[vdW-DF-cx] NbF5 in C2/m: energy of formation = -3.1 eV per atom [lab value: formation enthalpy -1813.8 kJ/mol (298 K)]
[vdW-DF3-opt2] calcium iodide in P-3m1: computed band gap = 3.3 eV [lab value: band gap 6.0 eV]
[r²SCAN, corrected for spin-orbit coupling] tetragonal thallium monosulfide in I4/mcm: energy of formation = -0.3 eV per atom [lab value: formation enthalpy -52.72 kJ/mol (298 K)]
[HSEsol] galenobismutite (PbBi2S4): isotropic shear modulus = 23.5 GPa, isotropic Young's modulus = 57.1 GPa, isotropic Poisson's ratio = 0.213, elastic constant C11 = 36.4 GPa, elastic constant C12 = 27.8 GPa, elastic constant C13 = 2.2 GPa
[r²SCANh] columbite calcium metaniobate, using the r²SCAN-relaxed structure: computed least direct gap = 5.18 eV
[RPBE] rocksalt lithium chloride: energy of formation = -1.8 eV per atom [lab value: formation enthalpy -408 kJ/mol (298 K)]
[DFT (PBE)] LaCuOSe in P4/nmm: lattice constant a = 4.075 Å, lattice constant c = 8.848 Å [lab value: a = 4.067, c = 8.797 Å (powder, X-ray diffraction)]
[HSEsol] rhombohedral cesium germanium tribromide in R3m: lattice constant a = 7.827 Å, lattice constant c = 9.815 Å [lab value: a = 7.899, c = 9.998 Å (powder X-ray diffraction)]
[revPBE] rock-salt PbSe in Fm-3m: isotropic shear modulus = 25.8 GPa, isotropic Young's modulus = 64.5 GPa, isotropic Poisson's ratio = 0.250, elastic constant C11 = 104 GPa, elastic constant C12 = 12.3 GPa, elastic constant C13 = 12.3 GPa [lab value: shear modulus 26.2 GPa (isotropic average of measured elastic constants), Young's modulus 66.9 GPa (clausthalite), Poisson's ratio 0.27 (polycrystal), C11 124 GPa (300 K), C12 19.3 GPa (rock salt, 298 K)]
[r²SCAN0] PdPb2 in I4/mcm: energy of formation = -0.3 eV per atom
[BLYP] CrOCl in Pmmn (remark: it relaxed far from the starting structure; from a calculation that gave no moduli): elastic constant C11 = 86.4 GPa, elastic constant C12 = 16.3 GPa, elastic constant C13 = 0.0 GPa, elastic constant C33 = 0.0 GPa, elastic constant C44 = 0.0 GPa, elastic constant C66 = 29.0 GPa
[BLYP] GaBr3 in P21/c (remark: it relaxed far from the starting structure): lattice constant a = 14.423 Å, lattice constant b = 10.450 Å, lattice constant c = 19.526 Å, cell angle β = 110.82 degrees
[DFT (PBE)] 2H-molybdenum diselenide: energy of formation = -0.7 eV per atom [lab value: formation enthalpy -234.2 kJ/mol (powder, 298.15 K, fluorine-combustion calorimetry)]
[r²SCAN+D3] skutterudite LaOs4Sb12: longitudinal speed of sound = 4.55 km/s, transverse speed of sound = 2.56 km/s, Debye temperature = 293 K [lab value: Debye temperature 270 K (single crystal, calorimetric, relaxation calorimetry)]
[vdW-DF-cx] hercynite (iron(II) aluminate): volume = 10 Å³ per atom [lab value: volume 9.69 Å³/atom (diffraction)]
[DFT (PBEsol)] barium magnesium fluoride in Cmc2_1: bulk modulus = 61 GPa [lab value: bulk modulus 60.65 GPa (orthorhombic, 293 K, adiabatic, Hill average of single-crystal constants, ultrasonic pulse)]
[vdW-DF-cx] tetragonal titanium beryllide: net moment = 0.0 μB per atom
[revPBE] LiMgVO4 in Cmcm: volume = 11 Å³ per atom [lab value: volume 10.80 Å³/atom (293 K, diffraction)]
[SCAN] Sr4V2O4(Se2O5)(SeO3)4 in Fdd2: volume = 15 Å³ per atom [lab value: volume 14.90 Å³/atom (296 K, diffraction)]
[HSE06 hybrid DFT] sodium lutetium sulfide in R-3m: computed band gap = 3.3 eV
[r2SCAN meta-GGA] orthorhombic aluminum tungstate: elastic constant C44 = 52.8 GPa, elastic constant C66 = 32.1 GPa
[vdW-DF2] orthorhombic zinc silicon nitride: volume = 11 Å³ per atom
[r2SCAN meta-GGA] pyrite-type manganese diselenide: lattice constant a = 6.407 Å [lab value: a = 6.42 Å (pyrite)]
[BLYP] CoTiO3 in R-3 (remark: without LO-TO splitting): top optical phonon = 628 cm⁻¹ [lab value: highest zone-centre phonon 695 cm⁻¹ (powder, Raman spectroscopy)]
[RPBE] wurtzite cadmium selenide: bulk modulus = 39 GPa [lab value: bulk modulus 53.7 GPa (wurtzite)]
[B3LYP] gamma-Ge3N4 in Fd-3m: lattice constant a = 8.276 Å [lab value: a = 8.213 Å (powder, X-ray diffraction)]
[DFT (PBE)] GdPt in Pnma: lattice constant a = 7.179 Å, lattice constant b = 4.531 Å, lattice constant c = 5.653 Å [lab value: a = 7.164, b = 4.458, c = 5.574 Å (diffraction, on the paper's own axes)]
[rVV10] chalcostibite copper antimony disulfide in Pnma (remark: without LO-TO splitting): top optical phonon = 316 cm⁻¹ [lab value: CuSbS2 (chalcostibite, Pnma): highest zone-centre phonon 335 cm⁻¹ (film, Raman)]
[HSEsol] hexagonal InGaO3 in P63/mmc: lattice constant a = 3.292 Å, lattice constant c = 11.940 Å [lab value: a = 3.31, c = 12.039 Å (diffraction)]
[RPA] rocksalt sodium iodide, using the r2SCAN-rVV10 relaxed structure: cohesive energy = 2.64 eV per atom [lab value: cohesive energy 518 kJ/mol (heats of formation)]
[vdW-DF-cx] Sr2SnSe5 in P2_12_12: volume = 26 Å³ per atom [lab value: volume 26.99 Å³/atom (293 K, diffraction)]
[r2SCAN meta-GGA] α-MnMoO4 in C2/m (remark: in its own antiferromagnetic order): net moment = 0.0 μB per atom